First-principles data

[PBEsol] triclinic Hg2SiSeS3 (space group P1, #1): cell volume per atom = 23.3 Å^3/atom
[HSE06] orthorhombic BiSnHgSb (space group I212121, #24): cell volume per atom = 36.4 Å^3/atom
[TM] zinc-blende MgSe (space group F-43m): cell volume per atom = 25.9 Å^3/atom
[r2SCAN] cubic Mg2GeO4 (magnesium orthogermanate) (space group Fd-3m, #227), +1.2% uniaxial strain parallel to [001]: cell volume per atom = 10.1 Å^3/atom [experiment: unstrained Mg2GeO4 (Fd-3m): volume = 10.01 Å³/atom (diffraction)]
[r2SCAN+rVV10] RuNiRh (space group I4mm): cell volume per atom = 12.5 Å^3/atom
[PBEsol] orthorhombic NiBaGe (space group Pnma, #62): cell volume per atom = 25.2 Å^3/atom [experiment: volume = 25.03 Å³/atom (293 K, diffraction)]
[HSEsol] tetragonal In2Ir2Sr (space group I4/mmm, #139): cell volume per atom = 21.8 Å^3/atom
[HSE06] LiCa4Al3N6 (space group Im-3m): cell volume per atom = 16.0 Å^3/atom
[SCAN] tetragonal ZnSnP2 (zinc tin diphosphide) (space group P-4m2, #115), (001) plane strained biaxially by +1.6%: cell volume per atom = 22.8 Å^3/atom
[r2SCAN+SOC] orthorhombic Ir5Ta3 (space group Amm2, #38), pressurized to 3 GPa: cell volume per atom = 15.2 Å^3/atom
[SOGGA] rock-salt ScN (space group Fm-3m), +4.5% uniaxial strain along [111]: cell volume per atom = 11.5 Å^3/atom [experiment: unstrained ScN (Fm-3m): volume = 10.94 Å³/atom (diffraction)]
[Stillinger-Weber (force field)] 4H-zinc monosulfide (space group P63mc, #186), -0.5% uniaxial strain parallel to [0001]: cell volume per atom = 19.7 Å^3/atom [experiment: unstrained ZnS (4-layer polytype, P63mc): volume = 19.81 Å³/atom (diffraction)]
[MACE-MPA-0 (machine-learned potential)] tetragonal ordered MnFe2Al1.5In1.5 (space group I4/mmm, #139) (remark: doubtful: it relaxed to a cell whose proportions differ from the given one's by over 8%): cell volume per atom = 14.7 Å^3/atom
[LDA] cubic OsGe (space group P213, #198): cell volume per atom = 14.4 Å^3/atom
[MACE-MPA-0 (machine-learned potential)] hexagonal Os3Sc3Ge2Si (space group P-62m, #189): cell volume per atom = 16.0 Å^3/atom
[r2SCAN] orthorhombic Ag3Zr6TiHf2 (space group Cmmm, #65), (001) plane strained biaxially by -1.5%: cell volume per atom = 20.7 Å^3/atom
[LDA] Sc4NiPt3Sb4 (space group P-43m): cell volume per atom = 19.7 Å^3/atom
[PET-OMat-S (machine-learned potential)] PbGeSi4 (space group Cm): cell volume per atom = 23.8 Å^3/atom
[PBEsol] monoclinic ordered Cs2PtSTe0.5Se0.5 (space group Cm, #8): cell volume per atom = 31.0 Å^3/atom
[r2SCAN] tetragonal BeTe (beryllium telluride) (space group P42/mnm, #136): cell volume per atom = 23.8 Å^3/atom
[LDA] La2RhSe (space group R-3m): cell volume per atom = 26.0 Å^3/atom
[r2SCAN] orthorhombic Co3MnB2 (space group Fmm2, #42): cell volume per atom = 8.9 Å^3/atom
[rVV10] 2H-tantalum(IV) selenide (space group P63/mmc, #194), +1.6% uniaxial strain parallel to [1-100]: cell volume per atom = 23.3 Å^3/atom [experiment: unstrained TaSe2 (P63/mmc): volume = 21.58 Å³/atom (diffraction)]
[r2SCAN+SOC] Ga6P2AsSb3 (space group P3m1), +1.2% uniaxial strain along [0001]: cell volume per atom = 25.0 Å^3/atom
[PBEsol] triclinic ordered InPSTe2.5Se0.5 (space group P1, #1): cell volume per atom = 30.4 Å^3/atom
[AFQMC] cubic MgTe (magnesium telluride) (space group F-43m, #216): cell volume per atom = 33.4 Å^3/atom [experiment: MgTe (P63mc): volume = 33.00 Å³/atom (diffraction)]
[HSE06] tetragonal Al4MgAgLa (space group P4/mmm, #123): cell volume per atom = 21.3 Å^3/atom
[LDA] monoclinic ordered Ga0.5Al0.5As0.5P0.25Sb0.25 (space group P2, #3): cell volume per atom = 23.0 Å^3/atom
[PBEsol] orthorhombic Bi2CdSr2 (space group Cmc21, #36): cell volume per atom = 34.1 Å^3/atom
[AM05] trigonal AgBiSeS (space group P3m1, #156): cell volume per atom = 25.4 Å^3/atom
[MACE-MPA-0 (machine-learned potential)] monoclinic ordered YAgSe1.5S0.5 (space group Cm, #8), pressurized to 8 GPa: cell volume per atom = 22.3 Å^3/atom
[PBEsol] cubic ordered MgZn0.75Cd0.25In (space group P-43m, #215): cell volume per atom = 22.1 Å^3/atom